First-principles data

HgCdSeS (space group R3m) was studied in HSE06, where its calculated band gap equals 0.69 eV.

Within r²SCAN, Y13Mg2 (space group C2/m) is found to have an energy of formation of 0.03 eV per atom.

Within r2SCAN+rVV10, beta-magnesium antimonide is found to have a shear modulus of 21 GPa and a Young's modulus of 55 GPa. Experimentally, Mg3Sb2 (P-3m1) has a shear modulus of 15.7 GPa (resonant ultrasound spectroscopy) and a Young's modulus of 41 GPa (approximate value).

Within r2SCAN+rVV10, Pd7Se4 (space group P21212) is found to have a net moment of 0.00 μB per atom.

Within HSE06+D3, CdInSbTe (space group R3m) is found to have a net moment of 0.00 μB per atom.

Pd15P2(3-1-21) (space group R-3) was studied in r2SCAN+rVV10, where its surface energy equals 1.82 J/m².

Within PBEsol, Mg2GeN2 (space group P42/mbc) is found to have an energy of formation of -0.57 eV per atom.

Within HSE06, BiAsO4 (space group I41/a) is found to have a calculated least direct gap of 4.58 eV, a calculated band gap with spin-orbit coupling of 3.86 eV, a density of 7.62 g/cm³ and an energy above competing phases of 17 meV/atom. Experiment gives it a density of 7.64 g/cm³ (tetrarooseveltite, scheelite type, from X-ray cell).

Within r²SCAN, TcAl2 (space group Cmcm) is found to have a largest atomic moment of 0.42 μB, a magnetisation of 0.00 T, a size of the spin polarisation at Fermi level of 0.00 % and a lead of parallel spins over the best other order of -15.8 meV per magnetic atom.

Mg2CdO3 (space group P-3m1) was studied in G₀W₀@r2SCAN, before the exciton, where its calculated band gap by G0W0, before the exciton equals 4.37 eV.

Within r²SCAN, the (111) surface of Nb4Zn2C (space group Fd-3m) is found to have a surface energy of 2.13 J/m².

Pr9In3N2 (space group P-3m1) was studied in r²SCAN, where its bulk modulus equals 58 GPa.